{"formula": "GeSi2O6", "sg": "C2", "xc": "HSE06@PBE", "computed band gap [eV]": 6.69}
{"formula": "TiSi2O6", "sg": "C2", "case": "+1% uniaxial strain along [010]", "xc": "MACE-MPA-0 (machine-learned potential)", "energy relative to the unstrained cell [meV/atom]": 0.302, "uniaxial stress, positive in tension [GPa]": 0.629}
{"formula": "TaMoB4", "sg": "Pmmm", "xc": "DFT-r2SCAN", "density of states within about 0.2 eV of the Fermi level [states/eV per atom]": 0.368}
{"formula": "titania (TiO2)", "sg": "P3221", "case": "at the lattice parameters of GeO2", "xc": "PET-OMAD-S+D3(BJ) (machine-learned potential)", "remark": "without LO-TO splitting", "top optical phonon [cm-1]": 878, "lab value": "unstrained TiO2 (P42/mnm): highest zone-centre phonon = 828 cm⁻¹ (300 K, polarised Raman)"}
{"formula": "Cs3YBr6", "sg": "Fm-3m", "case": "under 1.5 GPa pressure", "xc": "PBE0", "computed band gap [eV]": 6.13}
{"formula": "EuGa2", "sg": "P6/mmm", "xc": "DFT-PBEsol", "density [g/cm³]": 7.459, "mean distance to the nearest neighbour [Å]": 2.747, "lattice constant a [Å]": 4.368, "lattice constant c [Å]": 3.926, "mean distance from the Eu site to its 12 nearest neighbours [Å]": 3.196, "lab value": "a = 4.345, c = 4.52 Å (AlB2 type)"}
{"formula": "InGaAl3P5", "sg": "Imm2", "case": "ε_biax = +1.2% in the (010) plane", "xc": "DFT-PBEsol", "mean electron mass [m_e]": 0.36}
{"formula": "Tl2Cu2Cl3Br3", "sg": "Cm", "xc": "PET-OMat-S (machine-learned potential)", "lowest optical phonon at the zone centre (negative if imaginary) [cm⁻¹]": -64.09}
{"formula": "TiTaN2", "sg": "P3m1", "case": "ε_biax = +1.6% in the (0001) plane", "xc": "DFT-PBEsol", "density of states within about 0.2 eV of the Fermi level [states/eV per atom]": 0.657, "mean Fermi velocity [10⁵ m/s]": 2.933, "energy relative to the unstrained cell [meV/atom]": 4.354, "mean in-plane stress, positive in tension [GPa]": 3.974}
{"formula": "molybdenum(IV) sulfide (MoS2)", "case": "sheet, biaxially strained in plane by +4.5%", "xc": "non-SCC DFTB+LJ (tight binding)", "computed smallest direct gap [eV]": 1.149}
{"formula": "NaMnBi", "sg": "P4/nmm", "case": "ε_biax = -1.5% in the (110) plane", "xc": "DFT (LDA)", "net moment [μB/atom]": 0.00}
{"formula": "AuCu3Sn4", "sg": "C2/m", "xc": "DFT-PBE", "energy of formation [eV/atom]": -0.07}
{"formula": "dhcp aluminum", "xc": "optB88-vdW", "density of states within about 0.2 eV of the Fermi level [states/eV per atom]": 0.409}
{"formula": "ordered AlAs0.25Sb0.75", "sg": "Cm", "case": "ε_biax = -1.5% in the (010) plane", "xc": "DFT-PBEsol", "hole mass (harmonic mean over directions) [m_e]": 0.198, "energy relative to the unstrained cell [meV/atom]": 4.592, "mean in-plane stress, positive in tension [GPa]": -1.758}
{"formula": "WRu", "sg": "P-6m2", "xc": "vdW-DF-C09", "bulk modulus [GPa]": 331}
{"formula": "LiBeAs", "sg": "P4/nmm", "case": "+0.75% biaxial strain in the (110) plane", "xc": "PBEsol+D3(BJ)", "computed band gap [eV]": 0.93}
{"formula": "NaBaHfBiO6", "sg": "F-43m", "xc": "HSE06@PBE", "computed band gap [eV]": 3.21}
{"formula": "neodymium tantalate (NdTaO4)", "sg": "P2/c", "case": "+2% equibiaxial strain in (010), other strain components zero", "xc": "PET-OMat-S (machine-learned potential)", "energy relative to the unstrained cell [meV/atom]": 12.48, "mean in-plane stress, positive in tension [GPa]": 7.055}
{"formula": "L21 Ni2CuSn", "case": "under uniaxial strain of -2.4% in the [111] direction", "xc": "WC", "density of states within about 0.2 eV of the Fermi level [states/eV per atom]": 0.559, "mean Fermi velocity [10⁵ m/s]": 6.047}
{"formula": "CdCl2-type nickel dichloride", "case": "ε_biax = +2% in the (0001) plane", "xc": "DFT (LDA)", "remark": "without LO-TO splitting", "top optical phonon [cm-1]": 273}
{"formula": "SrZrPt4", "sg": "F-43m", "xc": "DFT-r2SCAN", "density of states within about 0.2 eV of the Fermi level [states/eV per atom]": 0.410}
{"formula": "PtPdSi2", "sg": "Pmn21", "case": "+1.6% uniaxial strain along [100]", "xc": "PET-MAD-S 1.6 (machine-learned potential)", "energy relative to the unstrained cell [meV/atom]": 1.353, "uniaxial stress, positive in tension [GPa]": 1.813}
{"formula": "RuO2", "sg": "P42/mnm", "xc": "WC", "remark": "doubtful: it includes the strain energy of another functional's geometry", "energy relative to the Pa-3 structure [meV/atom]": -43.95}
{"formula": "WMoO6", "sg": "P4/mmm", "case": "at 5 GPa", "xc": "vdW-DF2", "density of states within about 0.2 eV of the Fermi level [states/eV per atom]": 0.116}